DFT results

[r2SCAN+rVV10] rock-salt PbTe(210) surface, terminated by PbTe over PbTe, from the bulk band edges: E_vac − E_CBM = 3.74 eV [observed: PbTe (Fm-3m): electron affinity = 4.6 eV (photoemission)]
[r2SCAN meta-GGA] Bi₇O₅F₁₁(100) surface (C2), terminated by F over BiF, from the bulk band edges: E_vac − E_CBM = 2.59 eV
[r2SCAN meta-GGA] AgGeNbO5 (C2/c), (110) surface, ending in O over AgGeO, from the bulk band edges: E_vac − E_CBM = 4.32 eV
[HSE06 hybrid DFT] CrPSe₃S(111̄) surface (C2/m), terminated by Se over Se, P and Cr, from the bulk band edges: E_vac − E_CBM = 4.97 eV
[r2SCAN+U] NiO(210) surface (Fm3̄m), terminated by NiO over NiO, from the bulk band edges: E_vac − E_CBM = 2.10 eV [observed: NiO (Fm-3m): electron affinity = 1.8 eV]
[HSE06 hybrid DFT] NiCa₄O₆(101̄1) surface (R3̄c), terminated by O over 2 Ca, from the bulk band edges: E_vac − E_CBM = 1.84 eV
[HSE06 hybrid DFT] johannsenite (MnCaSi₂O₆), (110) face, terminated by O over Mn, from the bulk band edges: E_vac − E_CBM = 1.93 eV
[HSE06 hybrid DFT] CrCl₂(010) surface (Pnnm), terminated by Cl over Cr, from the bulk band edges: E_vac − E_CBM = 3.50 eV
[r2SCAN+rVV10] C₁₄H₁₂N₄PbS₂(100) surface (Pc), terminated by S (out of HS) over half a plane of C, N and Pb, from the bulk band edges: E_vac − E_CBM = 3.44 eV
[HSE06 hybrid DFT] C₇H₉BrCuN(111) surface (C2/c), terminated by H (out of CH₂) over half a plane of H, HBr (out of H₂Br), half a plane of C₂H₂, H (out of H₂Br), half a plane of H, CH, 2 H, CH (out of CH₂), C, 2 C, CuC, 3 H, C, N and CuCH₂Br, from the bulk band edges: E_vac − E_CBM = 2.23 eV
[HSE06 hybrid DFT] CoF₂(110) surface (Fm3̄m), terminated by CoF₂ over CoF₂, from the bulk band edges: E_vac − E_CBM = 1.73 eV
[HSE06 hybrid DFT] ordered Mg₀.₅Hg₀.₅O(112̄6) surface (R3̄m), terminated by O over MgHg, from the bulk band edges: E_vac − E_CBM = 4.59 eV
[HSE06 hybrid DFT] KTlO (C2/m), (100) surface, ending in K over Tl, from the bulk band edges: E_vac − E_CBM = 1.97 eV
[HSE06 hybrid DFT] La₂Si₃O₉(100) surface (C2/m), terminated by O over LaO, from the bulk band edges: E_vac − E_CBM = 0.72 eV
[r2SCAN meta-GGA] Al₂MgCaBa₂F₁₄(001) surface (C2/c), terminated by F over F and BaAlF, from the bulk band edges: E_vac − E_CBM = 0.64 eV
[r2SCAN+U] cubic double perovskite TaCrSr₂O₆(110) surface, terminated by half a plane of O over Sr₂CrTaO₂, from the bulk band edges: E_vac − E_CBM = 3.19 eV